PET-OMat-S+D3(BJ) (machine-learned potential) predicts that Li7SbO6 (R3) has a mean atomic volume of 9.1 Å³/atom. In the lab, it shows a volume of 9.05 Å³/atom (diffraction).